Computed values

Calculations on SnPb2S3 (I4/mmm) with DFT-PBE yield a volume of 26 Å³/atom.
With DFT-PBEsol, we obtain for Cd3Y2In3 (P-6m2, hexagonal) a volume of 26 Å³/atom.
Calculations on titanium dioxide (P3_221, trigonal) (+0.8% biaxial strain in the (0001) plane) with GFN1-xTB (tight binding) (remark: without LO-TO splitting) yield a highest zone-center phonon frequency of 832 cm-1. As measured, unstrained TiO2 (rutile, P42/mnm) has a highest zone-centre phonon of 826 cm⁻¹ (Raman-active B2g mode).
With DFT-HSE06, we obtain for 6H-cadmium iodide (P3m1, trigonal) a calculated band gap of 3.1 eV. As measured, CdI2 (P63mc) has a band gap of 3.47 eV (an indirect gap, at an unstated temperature, from the absorption edge).